DFT results

compound	space group	system	functional	remark	result	experiment
GaPb₅Cs₆Br₁₈	P1̄	-	a fit to the RPA's screening (on r2SCAN's bands)	-	inverse range of the screening 1.10 Å⁻¹	-
Ac₂BaGeSe₂	P3̄m1	-	r2SCAN+rVV10	-	formation energy -1.87 eV per atom	-
Sn₅Zn₁₂Si₇N₂₄	P1	-	DFT (r2SCAN)	-	computed band gap with spin-orbit coupling 2.20 eV	-
Mo₅TaHTe₈	P1̄	(001) surface plane	DFT (r2SCAN)	-	surface energy 0.29 J/m²	-
Fe₅Na₄Ge₇O₂₄	P1	-	r2SCAN+U	-	shear modulus 46 GPa; Young's modulus 116 GPa	-
Fe₂Ba₂O₅	Cccm	-	r2SCAN+U	-	largest atomic moment 3.91 μB; magnetisation 0.00 T; lead of parallel spins over the best other order -268.2 meV per magnetic atom	BaFeO2.5 (monoclinic vacancy-ordered perovskite, P21/c): ordered moment 3.8 μB (for Fe, 300 K, neutron powder diffraction)
NbPt5Si	P4/mmm	(001) surface	r2SCAN+rVV10	-	work function 5.26 eV	-
Gd₅Ba₂Sb₃Te₄	I4/mmm	-	DFT (r2SCAN)	-	formation energy -1.56 eV per atom	-
Fe₅Li₃Na₂O₁₀	Pmmn	-	r2SCAN+U+rVV10	-	magnetic moment 0.00 μB per atom	-
Ni8PtBe3Si4	Pm-3m	-	DFT (r2SCAN)	-	magnetic moment 0.00 μB per atom	-
Li17MnTiTa17O36	Cm	-	HSEsol	-	formation energy -2.54 eV per atom	-
Al₃Si₂C₂N₃	R3m	(101̄1) surface plane	DFT (r2SCAN)	may be polar	surface energy 2.88 J/m²	-
MnTiO4	P21212	neutral O vacancy	DFT (r2SCAN)	-	change of the net moment by a vacancy 0.00 μB	-
AgTaS3	Cmcm	-	r2SCAN+rVV10	-	volume 18.4 Å³ per atom	volume 18.39 Å³/atom (diffraction)
Ac₂O₃	Ia3̄	-	r2SCAN+rVV10	-	formation energy -3.63 eV per atom	-
VCrTeO₆	P4₂nm	-	r2SCAN+U	-	formation energy -1.97 eV per atom	-